Calculated properties

| Formula | Space group | System | Method | Result | measured |
|---|---|---|---|---|---|
| wurtzite gallium antimonide | - | - | PBE | bulk modulus 45 GPa | GaSb (zincblende, F-43m): bulk modulus 56 GPa |
| Ni₂PCl | P3m1 | - | PBEsol | formation energy -0.18 eV per atom | - |
| Sc2InN3 | C2/m | C2/m order with 50% unlike pairs | MACE-MPA-0 (machine-learned potential) | formation energy -1.20 eV per atom | - |
| SnGe₄SSe₄ | C2/m | +0.5% (001) biaxial strain | PBEsol | volume 22.0 Å³ per atom | - |
| Hf₃ZrS₃Se₅ | P3m1 | +3.6% biaxial strain in (0001), no Poisson relaxation | PBE+D3(BJ) | calculated smallest direct gap 1.173 eV | - |
| cubic rubidium sulfide | - | external pressure of 2 GPa | PBE+D3(BJ) | volume 34.8 Å³ per atom | Rb2S (Fm-3m) at ambient pressure: volume 37.31 Å³/atom (diffraction) |
| Tb₃VPdC | P2₁ | - | PBE | volume 20.9 Å³ per atom | - |
| zinc-blende gallium nitride | F4̄3m | - | PBE+D3(BJ) | formation energy -0.49 eV per atom | GaN (P63mc): formation enthalpy -160 kJ/mol (298 K, thermochemical tables) |
| ZrNb5N6 | R32 | at 3 GPa | PET-OMat-S (machine-learned potential) | volume 11.0 Å³ per atom | - |
| BiIn₃O₆ | R3 | -1% (112̄0) biaxial strain | MACE-MPA-0 (machine-learned potential) | volume 13.9 Å³ per atom | - |
| SnGe2N4 | Imma | +1.5% biaxial strain in the (001) plane | PET-MAD-S 1.6 (machine-learned potential) | energy relative to the unstrained cell 5.336 meV/atom; mean in-plane stress, positive in tension 5.074 GPa | - |
| quartz (silica) | P3₁21 | -1% (0001) biaxial strain | PBE | calculated smallest direct gap 6.098 eV | unstrained SiO2 (P42/mnm): optical gap 8.75 eV (single crystal, 290 K, optical absorption threshold) |
| Si2N2O | Cmc21 | +2% uniaxial strain along [001], other dimensions held | PBEsol | mean electron effective mass 0.45 electron masses | - |
| ZrTi5N6 | C2/m | - | PET-OMat-S (machine-learned potential) | formation energy -1.76 eV per atom | - |
| WGeSi₂O₈ | Pm | - | PBE | volume 9.2 Å³ per atom | - |
| Hf₃Al₃C₅ | P6₃/mmc | +0.5% (0001) biaxial strain | PET-MAD-S 1.6 (machine-learned potential) | energy relative to the unstrained cell 0.934 meV/atom; mean in-plane stress, positive in tension 2.415 GPa | - |